| formula | symmetry | case | method | remark | result | lab value |
|---|---|---|---|---|---|---|
| In3La3Pt2 | P-62m | - | AM05 | doubtful: it includes the strain energy of another functional's geometry | formation energy -0.78 eV per atom | - |
| Ge2Si | P1 | bismuth-for-germanium substitution (site 2 of 8), substituted fraction x = 1/16 | hybrid DFT (HSE06) | doubtful | substitution energy 1.63 eV | - |
| HfN5Ti5 | C2/m | - | r²SCAN+SOC | - | formation energy -1.81 eV per atom | - |
| Ba2O12Os2PbSn | C2 | - | DFT-PBEsol | doubtful: two programs disagree under PBEsol | spin polarisation near the Fermi level 29.97 %; largest spin moment on one atom 0.699 μB | - |
| Co4Ni3Pt | Pmm2 | - | DFT (r2SCAN) | - | lattice constant a 2.526 Å; lattice constant b 3.568 Å; lattice constant c 10.08 Å; density 11.09 g/cm³; mean distance to the nearest neighbour 2.429 Å; mean distance from Co to its 12 nearest neighbours 2.528 Å | - |
| (100) Cd3Se4Sn surface | I-42m | film 15.6 angstroms in thickness | HISS | - | calculated band gap 0.71 eV | - |
| AgMg3Pt12 | P4/mmm | neutral platinum-site vacancy (site 1 of 5), supercell size: 32 atoms | r²SCAN-L | - | density of states within about 0.4 eV of the Fermi level 0.775 states/eV per atom | - |
| Mo2NbTa3 | P4/mmm | - | SG4 | - | density of states within about 0.2 eV of the Fermi level 0.961 states/eV per atom | - |
| Hf2Zn | I4/mmm | zirconium-for-hafnium substitution, substituted fraction x = 1/18 | AM05 | doubtful: it includes the strain energy of another functional's geometry | substitution energy 0.04 eV | - |
| K2O6Si2Zn | C222_1 | - | DFT (r2SCAN) | - | lattice constant a 6.295 Å; lattice constant b 9.542 Å; lattice constant c 10.44 Å | a = 6.298, b = 9.554, c = 10.45 Å (293 K, diffraction, on the paper's own axes) |
| (10-10) AlCCrTa surface | P6_3mc | film 5.1 angstroms in thickness | hybrid DFT (HSE06) | - | density of states within about 0.2 eV of the Fermi level 0.302 states/eV per atom; largest spin moment on one atom 2.842 μB | - |
| AgAuIn2Ni | P3m1 | neutral silver-on-indium antisite (next to 3 Ag, 3 Au, 3 In and 2 Ni), supercell size: 30 atoms | N12 | - | density of states within about 0.4 eV of the Fermi level 0.479 states/eV per atom | - |
| In4P3Sb | Amm2 | arsenic-for-antimony substitution, substituted fraction x = 1/4 | hybrid DFT (HSE06) | - | calculated widest gap near the Fermi level 0.665 eV; calculated gap between filled and empty levels 0.665 eV | - |
| Na2PbCdCl6 | R3 | neutral Cl vacancy (site 1 of 2), 30-atom cell | TASK | - | net spin moment of the cell 1.004 μB; largest spin moment on one atom 0.310 μB | - |
| ScCo2BSi | I4mm | - | PET-OMat-S (machine-learned potential) | - | volume 11.8 Å³ per atom | - |
| O4Sn2Ti | P4_2/mbc | sodium-for-tin substitution, substituted fraction x = 1/8 | SCAN | doubtful: it includes the strain energy of another functional's geometry | substitution energy -0.61 eV | - |